DFT results

cubic V2SiO4 in Fd-3m, No. 227, temperature: 300
functional: Boltzmann equation in r2SCAN+U
remark: without scattering by spins
mean lattice thermal conductivity in r2SCAN+U at 300 K: 36.0 W/(m K)
lattice thermal conductivity in its worst direction at 300 K by the Boltzmann equation in r2SCAN+U: 35.58 W/(m K)
ratio of the best direction's lattice thermal conductivity to the worst's at 300 K by the Boltzmann equation in r2SCAN+U: 1.00

tetragonal CuPdO2 in I4122, No. 98, temperature: 300
functional: Boltzmann equation in r2SCAN+U
remark: without scattering by spins
mean lattice thermal conductivity in r2SCAN+U at 300 K: 61.6 W/(m K)
lattice thermal conductivity in its worst direction at 300 K by the Boltzmann equation in r2SCAN+U: 59.44 W/(m K)
ratio of the best direction's lattice thermal conductivity to the worst's at 300 K by the Boltzmann equation in r2SCAN+U: 1.05

K3Ni2O4 in Cmcm, temperature: 300
functional: Boltzmann equation in r2SCAN+U
remark: without scattering by spins
mean lattice thermal conductivity in r2SCAN+U at 300 K: 2.78 W/(m K)
lattice thermal conductivity in its worst direction at 300 K by the Boltzmann equation in r2SCAN+U: 1.62 W/(m K)
ratio of the best direction's lattice thermal conductivity to the worst's at 300 K by the Boltzmann equation in r2SCAN+U: 2.76

2H-CuCoO2, temperature: 300
functional: Boltzmann equation in r2SCAN+U
mean lattice thermal conductivity in r2SCAN+U at 300 K: 121.5 W/(m K)
lattice thermal conductivity in its worst direction at 300 K by the Boltzmann equation in r2SCAN+U: 120.84 W/(m K)
ratio of the best direction's lattice thermal conductivity to the worst's at 300 K by the Boltzmann equation in r2SCAN+U: 1.02
mean width of the phonons, as a share of their frequency, at 300 K by the Boltzmann equation in r2SCAN+U: 1.62 %
share of the lattice thermal conductivity that is tunnelling between modes at 300 K by the Boltzmann equation in r2SCAN+U: 0.08 %

monoclinic Na2PbNiO4 in C2/m, No. 12, temperature: 300
functional: Boltzmann equation in r2SCAN+U
remark: without scattering by spins
mean lattice thermal conductivity in r2SCAN+U at 300 K: 3.51 W/(m K)
lattice thermal conductivity in its worst direction at 300 K by the Boltzmann equation in r2SCAN+U: 3.46 W/(m K)
ratio of the best direction's lattice thermal conductivity to the worst's at 300 K by the Boltzmann equation in r2SCAN+U: 1.04

rhombohedral ScCr(BO3)2 in R-3, No. 148, temperature: 300
functional: Boltzmann equation in r2SCAN+U
remark: without scattering by spins
mean lattice thermal conductivity in r2SCAN+U at 300 K: 24.7 W/(m K)
lattice thermal conductivity in its worst direction at 300 K by the Boltzmann equation in r2SCAN+U: 21.05 W/(m K)
ratio of the best direction's lattice thermal conductivity to the worst's at 300 K by the Boltzmann equation in r2SCAN+U: 1.26

orthorhombic YNi2InO7 in Imma, No. 74, temperature: 300
functional: Boltzmann equation in r2SCAN+U
mean lattice thermal conductivity in r2SCAN+U at 300 K: 4.33 W/(m K)
lattice thermal conductivity in its worst direction at 300 K by the Boltzmann equation in r2SCAN+U: 4.18 W/(m K)
ratio of the best direction's lattice thermal conductivity to the worst's at 300 K by the Boltzmann equation in r2SCAN+U: 1.10
mean width of the phonons, as a share of their frequency, in r2SCAN+U at 300 K: 2.3 %
share of the lattice thermal conductivity that is tunnelling between modes at 300 K by the Boltzmann equation in r2SCAN+U: 13.67 %

Cu2TiTa3O11 in Cc, temperature: 300
functional: Boltzmann equation in r2SCAN+U
remark: without scattering by spins
mean lattice thermal conductivity in r2SCAN+U at 300 K: 2.19 W/(m K)
lattice thermal conductivity in its worst direction at 300 K by the Boltzmann equation in r2SCAN+U: 1.87 W/(m K)
ratio of the best direction's lattice thermal conductivity to the worst's at 300 K by the Boltzmann equation in r2SCAN+U: 1.26

tetragonal BaCu6O4 in I4122, No. 98, temperature: 300
functional: Boltzmann equation in r2SCAN+U
mean lattice thermal conductivity in r2SCAN+U at 300 K: 1.13 W/(m K)
lattice thermal conductivity in its worst direction at 300 K by the Boltzmann equation in r2SCAN+U: 0.95 W/(m K)
ratio of the best direction's lattice thermal conductivity to the worst's at 300 K by the Boltzmann equation in r2SCAN+U: 1.56
mean width of the phonons, as a share of their frequency, at 300 K by the Boltzmann equation in r2SCAN+U: 3.08 %
share of the lattice thermal conductivity that is tunnelling between modes at 300 K by the Boltzmann equation in r2SCAN+U: 23.82 %

orthorhombic LuVWO6 in Pna21, No. 33, temperature: 300
functional: Boltzmann equation in r2SCAN+U
remark: without scattering by spins
mean lattice thermal conductivity in r2SCAN+U at 300 K: 6.52 W/(m K)
lattice thermal conductivity in its worst direction at 300 K by the Boltzmann equation in r2SCAN+U: 5.26 W/(m K)
ratio of the best direction's lattice thermal conductivity to the worst's at 300 K by the Boltzmann equation in r2SCAN+U: 1.45

hexagonal CuAuAl2O4 in P-6m2, No. 187, temperature: 300
functional: Boltzmann equation in r2SCAN+U
mean lattice thermal conductivity in r2SCAN+U at 300 K: 34.9 W/(m K)
lattice thermal conductivity in its worst direction at 300 K by the Boltzmann equation in r2SCAN+U: 25.77 W/(m K)
ratio of the best direction's lattice thermal conductivity to the worst's at 300 K by the Boltzmann equation in r2SCAN+U: 1.53
mean width of the phonons, as a share of their frequency, at 300 K by the Boltzmann equation in r2SCAN+U: 1.32 %
share of the lattice thermal conductivity that is tunnelling between modes at 300 K by the Boltzmann equation in r2SCAN+U: 0.57 %

tetragonal WBO4 in I41/amd, No. 141, temperature: 300
functional: Boltzmann equation in r2SCAN+U
remark: without scattering by spins
mean lattice thermal conductivity in r2SCAN+U at 300 K: 45.3 W/(m K)
lattice thermal conductivity in its worst direction at 300 K by the Boltzmann equation in r2SCAN+U: 39.25 W/(m K)
ratio of the best direction's lattice thermal conductivity to the worst's at 300 K by the Boltzmann equation in r2SCAN+U: 1.46

orthorhombic CuPtO2 in Pmna, No. 53, temperature: 300
functional: Boltzmann equation in r2SCAN+U
remark: without scattering by spins
mean lattice thermal conductivity in r2SCAN+U at 300 K: 52.0 W/(m K)
lattice thermal conductivity in its worst direction at 300 K by the Boltzmann equation in r2SCAN+U: 42.42 W/(m K)
ratio of the best direction's lattice thermal conductivity to the worst's at 300 K by the Boltzmann equation in r2SCAN+U: 1.36

orthorhombic V3(BO3)2 in Pnnm, No. 58, temperature: 300
functional: Boltzmann equation in r2SCAN+U
remark: without scattering by spins
mean lattice thermal conductivity in r2SCAN+U at 300 K: 16.9 W/(m K)
lattice thermal conductivity in its worst direction at 300 K by the Boltzmann equation in r2SCAN+U: 15.14 W/(m K)
ratio of the best direction's lattice thermal conductivity to the worst's at 300 K by the Boltzmann equation in r2SCAN+U: 1.24

NiGe(BO3)2 in R-3, temperature: 300
functional: Boltzmann equation in r2SCAN+U
remark: without scattering by spins
mean lattice thermal conductivity in r2SCAN+U at 300 K: 21.2 W/(m K)
lattice thermal conductivity in its worst direction at 300 K by the Boltzmann equation in r2SCAN+U: 17.07 W/(m K)
ratio of the best direction's lattice thermal conductivity to the worst's at 300 K by the Boltzmann equation in r2SCAN+U: 1.36

CuCrO2 in P63/mmc, temperature: 300
functional: Boltzmann equation in r2SCAN+U
remark: without scattering by spins
mean lattice thermal conductivity in r2SCAN+U at 300 K: 69.7 W/(m K)
lattice thermal conductivity in its worst direction at 300 K by the Boltzmann equation in r2SCAN+U: 64.20 W/(m K)
ratio of the best direction's lattice thermal conductivity to the worst's at 300 K by the Boltzmann equation in r2SCAN+U: 1.26
experiment: CuCrO2 (R-3m): thermal conductivity = 5.5 W/(m K) (polycrystal, 300 K)